{"formula": "GaAl2P3", "sg": "I-4m2, #119", "xc": "GW (G0W0@PBE)", "remark": "doubtful: the k-mesh, or the interpolation on it, may be too coarse", "theoretical smallest direct gap [eV]": 2.595}
{"formula": "InAlN2", "sg": "P3m1", "case": "-3.6% biaxial strain in the (10-10) plane", "xc": "GW (G0W0@PBEsol)", "theoretical smallest direct gap [eV]": 2.038, "experimental value": "Al0.5In0.5N (alloy, wurtzite, P63mc): optical gap 2.56 eV (film, sputtered on sapphire, degenerate n-type 10^20-10^21 cm-3, Burstein-Moss shifted)"}
{"formula": "magnesium oxide", "sg": "Fm-3m, #225", "xc": "LDA (VWN)", "theoretical smallest direct gap [eV]": 4.673, "experimental value": "band gap 8.0 eV (NaCl type)"}
{"formula": "nitratine (NaNO3)", "sg": "R-3c", "xc": "PBEsol", "theoretical smallest direct gap [eV]": 3.281}
{"formula": "3C-silicon carbide", "xc": "PBEsol", "theoretical smallest direct gap [eV]": 4.443, "experimental value": "smallest direct gap 6.0 eV (cubic, 300 K)"}
{"formula": "strontium chloride", "sg": "Pnnm, #58", "xc": "HSE06@PBE", "theoretical smallest direct gap [eV]": 6.726, "experimental value": "SrCl2 (Fm-3m): band gap 7.5 eV (Cl K and L2)"}
{"formula": "Pb2STe", "sg": "R-3m", "xc": "PBEsol", "theoretical smallest direct gap [eV]": 0.436}
{"formula": "SrWS4", "sg": "I41/a, #88", "xc": "r2SCAN+rVV10", "theoretical smallest direct gap [eV]": 1.392}
{"formula": "copper(I) bromide", "sg": "P63mc, #186", "xc": "PBEsol", "theoretical smallest direct gap [eV]": 0.474, "experimental value": "CuBr (zinc blende, F-43m): band gap 2.91 eV (300 K)"}
{"formula": "MgBeSe2", "sg": "P3m1, #156", "xc": "MS2", "theoretical smallest direct gap [eV]": 3.367}
{"formula": "Al3P2Sb", "sg": "I-4m2, #119", "case": "on the lattice of Ga3P2Sb", "xc": "HSE06@PBE", "theoretical smallest direct gap [eV]": 1.824}
{"formula": "rhombohedral LAO", "case": "at 6 GPa", "xc": "HSE06@PBE", "theoretical smallest direct gap [eV]": 5.673, "experimental value": "LaAlO3 (R-3c) at ambient pressure: band gap 5.6 eV (single crystal, optical measurement)"}